Formula, Space group, System, Functional, Remark, Result, measured
In2GaAlO6, P-6m2, "Sn atom occupying an Al lattice site, 1 in 4", DFT (LDA), doubtful: it includes the strain energy of another functional's geometry, substitutional energy 5.20 eV, -
ordered Cd0.5Mg0.5Te, P3m1, -, DFT-PBE, -, formation energy from the elements -0.66 eV/atom, -
zirconium ditelluride (ZrTe2), P-3m1, "2D slab, 4 layers", DFT (LDA), -, WF 5.16 eV, -
CdSiMoO6, P312, "neutral Si self-interstitial, 27-atom cell", DFT-PBEsol, -, maximum atomic displacement in the host lattice 0.234 Å, -
HfZr2N3, C2/m, "O atom occupying a N lattice site (site 1 of 2), 5.56% O", DFT-PBE, -, density of states N(E) averaged over approximately EF ± 0.4 eV 0.321 states/eV per atom, -
In2Ga6Te2SbSe5, Cm, far pair, PBE+D3(BJ), -, pairwise interaction energy ΔE_int (positive = repulsive) 0.465 eV, -
orthorhombic germanium monoselenide, -, "2D slab, 1 layer", HSE06@PBE, -, conduction band minimum below the vacuum level 3.17 eV, GeSe (Pnma): electron affinity = 4.27 eV (ionisation energy less the band gap)
AlInGaAs3, P1, -, GFN1-xTB (tight binding), -, S-wave velocity of the polycrystalline material 2.035 km s⁻¹; θD^el 235.9 K, -
Ge2Sb2Se5, P-3m1, "2D slab, 2 layers", r²SCAN+rVV10, -, E_vac − E_VBM 5.04 eV, -
Ge3C2S2, P3, -, DFT-PBEsol, -, lattice constant a 9.577 Å; unit cell dimension c 3.313 Å, -
Te, P3121, "(0001) surface, 6.0 Å film", DFT-HSE06, -, conduction band minimum below the vacuum level 5.48 eV, Te (P3121): electron affinity = 4.44 eV (298 K)
Al2In2PAs2Sb, Cmmm, -, DFT-PBEsol, -, density of states N(E) averaged over approximately EF ± 0.4 eV 0.429 states/eV per atom, -
α-cristobalite silicon dioxide, P41212, "neutral vacancy on the Si sublattice, 24-atom cell", DFT-PBE, -, mean outward relaxation of the nearest neighbours around the defect -0.181 Å; maximum atomic displacement in the host lattice 0.506 Å, -
Cd3SeTe2(100) surface, I-4m2, 4.5 Å film, HSE06@PBE, -, E_vac − E_VBM 5.81 eV, -
In3AsSb2, Imm2, "(010) surface, 13.5 Å film", DFT-PBEsol, -, conduction band minimum below the vacuum level 4.30 eV, -
zirconium mononitride (ZrN), P63/mmc, -, optB88-vdW, -, density of states N(E) averaged over approximately EF ± 0.4 eV 0.275 states/eV per atom, -
WSSe, R3m, "2D slab, 1 layer", HSE06@PBE, doubtful, E_vac − E_VBM 5.28 eV, -
ZB indium(III) phosphide(110) surface, -, 6.3 Å film, DFT (LDA), doubtful: it includes the strain energy of another functional's geometry, surface energy 0.82 J/m², "surface energy = 0.86 J/m² ((110) face, fracture surface energy)"
ordered Ta0.5Nb0.5P, Imm2, "S atom occupying a P lattice site (next to 4 Nb and 2 Ta), 1 in 18", DFT-PBE, doubtful, substitutional energy -0.14 eV, -
FeCo2Ni4(11-20) surface, R-3m, 3.7 Å film, DFT-PBEsol, -, theoretical band gap Eg 0.00 eV, -
YSc4N5, C2/m, "(100) surface, 14.1 Å film", PET-OMat-S+D3(BJ) (machine-learned potential), -, surface energy 3.33 J/m², -
GaAlO3(11-20) surface, R3c, 4.9 Å film, DFT-PBE, -, surface energy 1.48 J/m², -
B6C3SeS2, -, sheet, DFT-PBEsol, -, lattice constant a 4.981 Å; separation of the outermost nuclei along the surface normal 2.870 Å, -
CrGeTe2(001) surface, Pnnm, 6.1 Å film, PET-OMat-S (machine-learned potential), -, surface energy 0.43 J/m², -